Calculated properties

Crystal  Space group  System  expt.  Theory  Result
CaSnCl4  C2/m  -  -  r2SCAN+rVV10  lattice parameter a 13.47 Å; lattice constant b 4.129 Å; c-axis lattice parameter 7.261 Å; ρ 2.913 g/cm³; mean nearest-neighbour distance 2.758 Å; mean bond length at the Sn site for 6-fold coordination 2.848 Å
NbMo<sub>2</sub>Si<sub>6</sub>  #21  +2% (001) biaxial strain  -  DFT (r2SCAN)  lattice parameter a 4.777 Å; lattice constant b 8.215 Å; c-axis lattice parameter 6.480 Å; ρ 5.921 g/cm³; mean nearest-neighbour distance 2.542 Å; distance from niobium to the closest atom in its first coordination shell 2.588 Å
delafossite CuGaO2  R-3m  -0.8% uniaxial strain along [0001]  unstrained CuGaO2 (3-layer polytype, R-3m): a = 2.97, c = 17.17 Å (powder); unstrained CuGaO2 (R-3m): density = 6.034 g/cm³ (X-ray)  DFT (r2SCAN)  lattice parameter a 2.973 Å; c-axis lattice parameter 17.01 Å; ρ 6.321 g/cm³; mean nearest-neighbour distance 1.875 Å; distance from copper to the closest atom in its first coordination shell 1.839 Å; distance from Cu to its farthest first-shell neighbor 1.839 Å
GaAl<sub>3</sub>BP<sub>5</sub>  #160  -1% (0001) biaxial strain  -  DFT (r2SCAN)  lattice parameter a 3.712 Å; c-axis lattice parameter 46.45 Å; ρ 2.843 g/cm³; mean nearest-neighbour distance 2.234 Å; distance from phosphorus to the closest atom in its first coordination shell 1.959 Å; distance from P to its farthest first-shell neighbor 2.372 Å
Ca<sub>4</sub>ZnAl  #123  -  -  DFT (r2SCAN)  lattice parameter a 3.717 Å; c-axis lattice parameter 13.38 Å; ρ 2.270 g/cm³; mean nearest-neighbour distance 3.192 Å
CoPt<sub>8</sub>  #139  -  -  DFT (r2SCAN)  lattice parameter a 8.307 Å; c-axis lattice parameter 3.898 Å; ρ 20.00 g/cm³; mean nearest-neighbour distance 2.717 Å; distance from cobalt to the closest atom in its first coordination shell 2.728 Å; distance from Co to its farthest first-shell neighbor 2.732 Å
ordered HgS<sub>0.25</sub>Se<sub>0.25</sub>Te<sub>0.5</sub>  #121  -  -  DFT (r2SCAN)  lattice parameter a 6.329 Å; c-axis lattice parameter 12.58 Å; ρ 7.700 g/cm³; mean nearest-neighbour distance 2.671 Å; mean bond length at the Hg site for 4-fold coordination 2.738 Å
BaAlSiF  #129  -  -  DFT (r2SCAN)  lattice parameter a 4.201 Å; c-axis lattice parameter 9.887 Å; ρ 4.024 g/cm³; mean nearest-neighbour distance 2.597 Å
ordered Ga<sub>0.4</sub>Sc<sub>0.4</sub>Al<sub>0.2</sub>N  #160  P = 9 GPa  -  DFT (r2SCAN)  lattice parameter a 3.012 Å; c-axis lattice parameter 36.69 Å; ρ 5.641 g/cm³; mean nearest-neighbour distance 2.111 Å; distance from gallium to the closest atom in its first coordination shell 2.091 Å; distance from Ga to its farthest first-shell neighbor 2.123 Å
In<sub>4</sub>BiSb<sub>3</sub>  #107  P = 0.5 GPa  -  DFT (r2SCAN)  lattice parameter a 6.804 Å; c-axis lattice parameter 10.32 Å; ρ 7.184 g/cm³; mean nearest-neighbour distance 2.992 Å; distance from antimony to the closest atom in its first coordination shell 2.981 Å; distance from Sb to its farthest first-shell neighbor 2.989 Å
half-Heusler TiIrAs  #216  P = 8 GPa  -  hybrid DFT (HSE06)  lattice parameter a 5.803 Å; ρ 10.71 g/cm³; mean nearest-neighbour distance 2.513 Å; distance from iridium to the closest atom in its first coordination shell 2.513 Å; distance from Ir to its farthest first-shell neighbor 2.513 Å; relative volume change -3.709 %
CaZrHf<sub>2</sub>O<sub>7</sub>  #5  +2% (001) biaxial strain  -  hybrid DFT (HSE06)  lattice parameter a 6.952 Å; lattice constant b 9.454 Å; c-axis lattice parameter 5.370 Å; ρ 5.743 g/cm³; mean nearest-neighbour distance 2.008 Å; distance from oxygen to the closest atom in its first coordination shell 1.957 Å
GaAl<sub>2</sub>PAs<sub>2</sub>  #156  +1.2% (0001) biaxial strain  -  DFT (r2SCAN)  lattice parameter a 4.011 Å; c-axis lattice parameter 9.648 Å; ρ 3.761 g/cm³; mean nearest-neighbour distance 2.424 Å; distance from phosphorus to the closest atom in its first coordination shell 2.376 Å; distance from P to its farthest first-shell neighbor 2.426 Å
ordered Si<sub>0.5</sub>Ge<sub>0.5</sub>  #115  -  -  DFT (r2SCAN)  lattice parameter a 3.924 Å; c-axis lattice parameter 11.10 Å; ρ 3.914 g/cm³; mean nearest-neighbour distance 2.391 Å
ordered Ga<sub>0.5</sub>Al<sub>2.5</sub>N<sub>2</sub>P  #156  P = 1.5 GPa  -  DFT (r2SCAN)  lattice parameter a 3.327 Å; c-axis lattice parameter 16.46 Å; ρ 3.394 g/cm³; mean nearest-neighbour distance 1.972 Å; distance from gallium to the closest atom in its first coordination shell 1.973 Å; distance from Ga to its farthest first-shell neighbor 2.197 Å
ScIr2Ga4  R-3m  -  -  DFT (r2SCAN)  lattice parameter a 4.317 Å; c-axis lattice parameter 20.85 Å; ρ 10.48 g/cm³; mean nearest-neighbour distance 2.557 Å
YCuIn<sub>5</sub>  #123  -  -  DFT (r2SCAN)  lattice parameter a 4.676 Å; c-axis lattice parameter 7.411 Å; ρ 7.445 g/cm³; mean nearest-neighbour distance 2.898 Å
Ba<sub>3</sub>Lu<sub>2</sub>O<sub>7</sub>  #139  -1% (110) biaxial strain  -  DFT (r2SCAN)  lattice parameter a 4.275 Å; c-axis lattice parameter 21.65 Å; ρ 7.336 g/cm³; mean nearest-neighbour distance 2.278 Å; distance from barium to the closest atom in its first coordination shell 2.551 Å; distance from Ba to its farthest first-shell neighbor 3.063 Å
ordered Sn<sub>0.125</sub>Ge<sub>0.75</sub>Si<sub>0.125</sub>  #82  +1% (001) biaxial strain  -  DFT (r2SCAN)  lattice parameter a 5.812 Å; c-axis lattice parameter 11.41 Å; ρ 5.019 g/cm³; mean nearest-neighbour distance 2.470 Å; distance from germanium to the closest atom in its first coordination shell 2.437 Å; distance from Ge to its farthest first-shell neighbor 2.621 Å
Al2AsSb  R-3m  -  -  DFT (PBEsol)  lattice parameter a 3.778 Å; c-axis lattice parameter 19.95 Å; ρ 5.065 g/cm³; mean nearest-neighbour distance 2.685 Å
BaPt<sub>2</sub>As  #122  -  -  DFT (r2SCAN)  lattice parameter a 5.230 Å; c-axis lattice parameter 16.17 Å; ρ 9.047 g/cm³; mean nearest-neighbour distance 2.679 Å; distance from barium to the closest atom in its first coordination shell 3.489 Å; distance from Ba to its farthest first-shell neighbor 3.698 Å
TiVW  #156  -  -  DFT (r2SCAN)  lattice parameter a 4.367 Å; c-axis lattice parameter 2.760 Å; ρ 10.30 g/cm³; mean nearest-neighbour distance 2.654 Å
Ca3In2O6  I4/mmm  at 6 GPa  -  DFT (r2SCAN)  lattice parameter a 4.005 Å; c-axis lattice parameter 18.94 Å; ρ 4.875 g/cm³; mean nearest-neighbour distance 2.092 Å; average of the 5 shortest interatomic distances from the In site 2.041 Å
Ag<sub>2</sub>In  #63  -0.75% (001) biaxial strain  -  DFT (r2SCAN)  lattice parameter a 8.942 Å; lattice constant b 5.200 Å; c-axis lattice parameter 4.848 Å; ρ 9.741 g/cm³; mean nearest-neighbour distance 2.930 Å; distance from indium to the closest atom in its first coordination shell 2.946 Å